Computed values

ordered TiTa0.5Nb0.5C2 in Pmmm / hybrid DFT (HSE06) / theoretical bandgap 0.0 eV
ordered Sc0.2Al0.8N in I-4m2 / hybrid DFT (HSE06) / theoretical bandgap 3.8 eV; vs measured: Sc0.2Al0.8N (alloy, P63mc): band gap = 5.0 eV (film, absorption edge from spectroscopic ellipsometry)